{"compound": "Ba0.5Sr0.5MoO4", "space_group": "I41/a", "system": "random alloy", "lab value": "Ba0.5Sr0.5MoO4 (alloy, I41/a): band gap = 4.71 eV (nanostructure, UV-visible absorption)", "method": "HSE06", "computed band gap with spin-orbit coupling [eV]": 5.41, "computed gap bowing [eV]": 0.03}
{"compound": "zinc blende silicon carbide", "system": "boron-hydrogen pair (B_C–H_i)", "method": "r2SCAN", "transition level above valence band (+1/0) [eV]": -0.12}
{"compound": "NbLi7O6", "space_group": "R3, No. 146", "system": "hydrogen interstitial (H_i), in the growth limit that most favours this defect", "method": "r2SCAN with HSE06 band edges", "remark": "further charges may be stable; The perfect crystal gains by a distortion that a defect or a carrier set off in another calculation, so it is probably unstable at 0 K, and these numbers are for the undistorted form", "formation energy with Fermi level in mid gap [eV]": 0.09}
{"compound": "3R-silver indium oxide", "system": "promethium-on-silver substitution (PmAg), in equilibrium with the host's decomposition products", "method": "r2SCAN with HSE06 band edges", "remark": "further charges may be stable", "formation energy with Fermi level in mid gap [eV]": 2.96}
{"compound": "LiB13C2", "space_group": "Imma, No. 74", "system": "carbon monovacancy (VC)", "method": "HSE06", "transition level above valence band (-1/-2) [eV]": 1.86, "transition level below conduction band (-1/-2) [eV]": 1.53}
{"compound": "D019 Co3Mo(10-11) surface", "system": "top layer 2 Co, then MoCo", "method": "r2SCAN", "outer atoms move out from slab middle (Co) [Å]": -0.07}
{"compound": "chalcopyrite zinc tin arsenide(110) surface", "system": "top layer As, then ZnSn, from the bulk band edges", "method": "HSE06", "electron affinity [eV]": 4.4}
{"compound": "ScY3O6", "space_group": "Ia-3, No. 206", "system": "magnesium-on-yttrium substitution (MgY)", "method": "r2SCAN with HSE06 band edges", "remark": "further charges may be stable", "unpaired electrons (charge +1)": 0.00, "unpaired electrons (charge 0)": 1, "unpaired electrons (charge -1)": 0.00}
{"compound": "Al3CoMn2(100) surface", "space_group": "P4/mmm, No. 123", "system": "top layer a half-occupied layer of Al, then Mn2Co", "method": "r2SCAN", "tensile surface stress averaged over directions [N/m]": 1.3}
{"compound": "Ru3TiO8", "space_group": "Immm, No. 71", "system": "Ag in dilute solid solution", "method": "r2SCAN", "remark": "it replaces Ti; with a chemical potential of -7.78 eV for the replaced atom", "heat of solution from its element [eV]": 1.93}
{"compound": "LaPd2Si2", "space_group": "I4/mmm", "system": "neutral Si vacancy, Si-rich", "method": "r2SCAN", "defect formation energy [eV]": 2.2}
{"compound": "tri-α-PbO2-type zinc tantalate", "system": "native tantalum interstitial (Ta_i)", "method": "r2SCAN with HSE06 band edges", "remark": "further charges may be stable", "transition level above valence band (+1/0) [eV]": 4.26, "transition level below conduction band (+1/0) [eV]": 0.39, "transition level above valence band (0/-1) [eV]": 4.34, "transition level below conduction band (0/-1) [eV]": 0.31}
{"compound": "LiGe", "space_group": "I41/amd", "system": "(103) surface, ending in Li2Ge over Ge and LiGe", "method": "r2SCAN", "surface energy [J/m²]": 0.7}
{"compound": "AgGaGeSe4", "space_group": "I-4", "system": "(110) surface, ending in Se over Ge, from the bulk band edges", "method": "r2SCAN+rVV10", "electron affinity [eV]": 4.4}
{"compound": "hafnon (hafnium silicate)", "system": "phosphorus-vacancy pair (PSi–VHf)", "method": "HSE06", "remark": "P_Si–v_Hf can rearrange into a lower defect", "net spin moment (charge -1) [μB]": 0, "net spin moment (charge -3) [μB]": 0}
{"compound": "SrCaAu4", "space_group": "P6/mmm", "system": "(0001) surface, ending in half a plane of Sr over 2 Au", "method": "r2SCAN", "tensile surface stress averaged over directions [N/m]": 0.0}
{"compound": "Pt3NiSe8", "space_group": "R-3m, No. 166", "method": "r2SCAN+rVV10", "exfoliation energy [meV/Å²]": 20.4, "exfoliation energy [meV/atom]": 78, "exfoliation energy from a better stacking [meV/Å²]": 23.3}
{"compound": "CrBa5N5(001) surface", "space_group": "C2/m, No. 12", "system": "top layer Ba, then N, from the bulk band edges", "method": "HSE06", "ionization potential [eV]": 2.6}
{"compound": "sodium monophosphide (NaP)", "space_group": "P212121, No. 19", "system": "oxygen-on-phosphorus substitution (OP), lattice site 4a (0.15 0.18 0.12), growth environment most favourable for its incorporation", "method": "r2SCAN with HSE06 band edges", "formation energy with Fermi level at valence band top (charge +1) [eV]": 2.19, "formation energy with Fermi level at valence band top (charge 0) [eV]": 2.27, "formation energy with Fermi level at valence band top (charge -1) [eV]": 3.10}
{"compound": "AuCa2N(001) surface", "space_group": "Cmcm, No. 63", "system": "top layer AuCa2N, then AuCa2N", "method": "r2SCAN", "surface energy [J/m²]": 0.7}
{"compound": "ordered Ga1.75Al0.25O3", "space_group": "P-1, No. 2", "system": "aluminum monovacancy (VAl)", "method": "r2SCAN with HSE06 band edges", "unpaired electrons (charge -2)": 1, "unpaired electrons (charge -3)": 0.00}
{"compound": "YInO3", "space_group": "P63cm", "system": "self-trapped hole", "method": "r2SCAN", "trapping energy [eV]": 0.37, "level above valence band [eV]": 1.29, "distortion energy [eV]": 0.92, "hopping barrier [eV]": 0.22}
{"compound": "cubic potassium hexachlorotellurate(311) surface", "system": "top layer Cl (out of KCl3), then KCl2 (out of KCl3) and Te, from the bulk band edges", "method": "HSE06", "ionization potential [eV]": 6.9}
{"compound": "VAlLa3S7(10-10) surface", "space_group": "P63, No. 173", "system": "top layer S, then S and La", "method": "r2SCAN", "outer atoms move out from slab middle (S) [Å]": -0.23}